{"formula": "PdSeO4", "sg": "C2/c", "case": "temperature: 300", "xc": "Boltzmann equation in PET-MAD, on a structure that the potential relaxed and DFT didn't", "4-phonon scattering normalised by total scattering for heat-transporting modes at 300 K (phonon Boltzmann equation, MLFF) [%]": 26.0, "phonon MFP at 50% of cumulative κ_L at 300 K from the Boltzmann transport equation with an MLIP [nm]": 26.0, "κ_ph(300 K) along a from Boltzmann transport with a machine-learned force field [W/(m·K)]": 7.11, "κ_L along b at 300 K (BTE, MLIP) [W/(m·K)]": 3.05, "c-axis phonon thermal conductivity κ_ph at T = 300 K (Boltzmann transport equation, MLFF) [W/(m·K)]": 7.07}
{"formula": "(01-12)-oriented rhombohedral Pd6Te surface", "sg": "R-3m", "xc": "r2SCAN meta-GGA", "work function Φ [eV]": 4.65}
{"formula": "hexagonal Ir3YB2", "sg": "P6/mmm", "xc": "Meep, on r2SCAN", "extinction ratio of the wire-grid polariser at a wavelength of 248 nm [dB]": 34.4, "wire-grid polarizer transmittance at 248 nm [%]": 44}
{"formula": "CdAlSbSe", "sg": "R3m", "case": "(11-20) surface", "xc": "r2SCAN+rVV10", "surface energy per unit area [J/m^2]": 0.58}
{"formula": "Sr5Bi2O2", "sg": "C2/m", "case": "temperature: 300", "xc": "r2SCAN meta-GGA", "c-axis phonon thermal conductivity κ_ph at T = 300 K (Boltzmann transport equation, r²SCAN meta-GGA) [W/(m·K)]": 1.21}
{"formula": "ScGaTe3", "sg": "Cmc21", "xc": "AMSET without the carriers' screening of phonons (r2SCAN's bands fitted to HSE06's, with spin-orbit coupling)", "fraction of electron scattering due to polar phonons in the pure crystal at 900 K [%]": 93, "n-type power factor anisotropy at 900 K (AMSET, best-axis peak over worst-axis value at the same doping)": 113.3, "maximum n-type power factor along the best axis at 900 K (AMSET) [μW/(cm K²)]": 33.0, "AMSET n-type conductivity at 900 K for n = 10¹⁹ cm⁻³ [S/cm]": 31, "μ_n from AMSET at 900 K and 10¹⁹ electrons/cm³ [cm²/(V s)]": 18}
{"formula": "AgAlTe2", "sg": "I-42d", "xc": "DD-r2SCANH with spin-orbit coupling", "computed band gap [eV]": 2.22, "experimental value": "band gap = 2.35 eV"}
{"formula": "HfV2O6", "sg": "C2/m", "xc": "r2SCAN+U", "volume [Å³ per atom]": 13.6}
{"formula": "LiSbS2", "sg": "R-3", "xc": "an independent-particle absorption spectrum (r2SCAN, shifted to HSE06's gap)", "computed energy of the absorption threshold above the fundamental gap [eV]": 0.55, "refractive-index anisotropy at 589 nm": 0.130, "n at 589 nm": 3.45}
{"formula": "orthorhombic calcium plumbate", "sg": "Pbam", "xc": "r2SCAN meta-GGA", "r2SCAN-calculated ε_inf": 4.26}
{"formula": "YGaTeO6", "sg": "P-31c", "case": "temperature: 300", "xc": "HSE06 hybrid DFT", "κ_L along c at 300 K (HSE06, phonon BTE) [W/(m·K)]": 8.77}
{"formula": "orthorhombic TiBa2S4", "sg": "Pnma", "xc": "r2SCAN+rVV10", "modulus of rigidity [GPa]": 17, "Young's modulus [GPa]": 44}
{"formula": "tetragonal PbLi2SiS4", "sg": "I-42m", "xc": "strained cells' levels (r2SCAN, without spin-orbit coupling)", "deformation potential constant E_1 for electrons [eV]": 1.3}
{"formula": "cubic Zn2Ni6Y3", "sg": "Im-3m", "xc": "r2SCAN meta-GGA", "formation energy [eV/atom]": -0.42}
{"formula": "beta-sodium aluminate", "xc": "r2SCAN+rVV10", "bulk modulus [GPa]": 90}
{"formula": "Ba2SiTe4", "sg": "P21/m", "xc": "r2SCAN+rVV10", "modulus of rigidity [GPa]": 12, "Young's modulus [GPa]": 31}
{"formula": "Ra5Nb2O10", "sg": "Cmc21", "case": "wavelength: 1064", "xc": "at 1064 nm, r2SCAN carried to HSE06's gap by Miller's rule", "max. d_eff (phase-matched, λ = 1064 nm) [pm/V]": 0.00, "phase-matched figure of merit d_eff²/n³ at 1064 nm [pm²/V²]": 0.00, "powder SHG coefficient at 1064 nm [pm/V]": 1.07, "largest second-harmonic d coefficient for all-parallel polarisations at a fundamental wavelength of 1064 nm [pm/V]": 1.47}
{"formula": "Ba3Ga3NbSi2O14", "sg": "P321", "xc": "TASK", "computed smallest vertical gap minus fundamental gap at the TASK level [eV]": 0.05}
{"formula": "orthorhombic Y2SeS2", "sg": "Immm", "xc": "strained cells' levels (r2SCAN, without spin-orbit coupling)", "deformation potential constant for holes [eV]": 2.3}
{"formula": "(111)-oriented CrB-type PtHf surface", "xc": "r2SCAN meta-GGA", "work function Φ [eV]": 4.12}
{"formula": "monoclinic CrMnF5", "sg": "C2/c", "xc": "r2SCAN+U", "remark": "without scattering by spins", "a-axis lattice thermal conductivity κ_lat at 300 K (r2SCAN+U, phonon BTE) [W/(m·K)]": 2.60, "lattice contribution to the thermal conductivity along b at 300 K (Peierls–Boltzmann equation, r2SCAN with a Hubbard U correction) [W/(m·K)]": 1.30, "lattice thermal conductivity along the c axis at 300 K (BTE, r2SCAN+U) [W/(m·K)]": 2.14, "r2SCAN+U Boltzmann-transport lattice thermal conductivity κ_l along the highest-κ direction at 300 K [W/(m·K)]": 2.67, "r2SCAN+U BTE mean phonon thermal conductivity at 300 K neglecting phonon-isotope scattering [W/(m·K)]": 2.04}
{"formula": "trigonal RhLaTeO6", "sg": "P-31c", "xc": "r2SCAN+rVV10", "bulk modulus [GPa]": 153}
{"formula": "tetragonal Zn2CdMgSe4", "sg": "I-42m", "case": "temperature: 300", "xc": "HSE06 hybrid DFT", "κ_L along c at 300 K (HSE06, phonon BTE) [W/(m·K)]": 7.70}
{"formula": "orthorhombic BiSbO5", "sg": "P212121", "xc": "HSE06 hybrid DFT", "computed smallest direct gap [eV]": 1.90}
{"formula": "rhombohedral Pd3Rh2", "sg": "R-3m", "xc": "DFT (PBEsol)", "volume [Å³ per atom]": 14.1}
{"formula": "Li2Mn2Si2O7", "sg": "Ama2", "xc": "r2SCAN+U+rVV10", "density [g/cm^3]": 3.22, "energy relative to the most stable decomposition products [meV/atom]": 97}
{"formula": "monoclinic BaSiP2O8", "sg": "C2/m", "xc": "r2SCAN0", "remark": "without LO-TO splitting", "highest-frequency Γ mode without LO–TO splitting [cm-1]": 1259}
{"formula": "orthorhombic MnK2S2", "sg": "Ibam", "xc": "r2SCAN+rVV10", "total magnetic moment per atom [μB per atom]": 0.00}
{"formula": "monoclinic Sb2AsS2", "sg": "C2/m", "xc": "optB86b-vdW", "density [g/cm^3]": 5.24, "energy relative to the most stable decomposition products [meV/atom]": 0, "density of states at the Fermi level [per eV per atom]": 0.01, "experimental value": "density = 5.21 g/cm³ (paakkonenite)"}
{"formula": "AlHf2N MAX phase", "case": "spin-orbit: if heavy", "xc": "the Boltzmann equation for a metal (on r2SCAN's electron-phonon coupling, with PBEsol's spin-orbit correction)", "intrinsic (phonon-limited) resistivity ρ_e-ph at T = 300 K (r²SCAN plus SOC correction, if any) [μΩ·cm]": 20.13, "ρ_el-ph (T = 300 K, lowest-resistivity direction) [μΩ·cm]": 17.81, "ρ_max/ρ_min over crystal directions": 1.53, "conduction-electron mean free path at 300 K calculated with r2SCAN plus any correction for spin-orbit interaction [nm]": 8.3, "Drude relaxation time at 300 K (r2SCAN, with any spin-orbit correction) [fs]": 13.4, "r2SCAN resistivity of a square wire of width 8 nm at 300 K, including any spin-orbit correction [μΩ·cm]": 32.0}
{"formula": "trigonal Ga3AuMg2", "sg": "P3m1", "xc": "r2SCAN meta-GGA", "total magnetic moment per atom [μB per atom]": 0.00}
{"formula": "BaAlBO4", "sg": "Cm", "xc": "HSE06 hybrid DFT", "formation energy [eV/atom]": -2.96}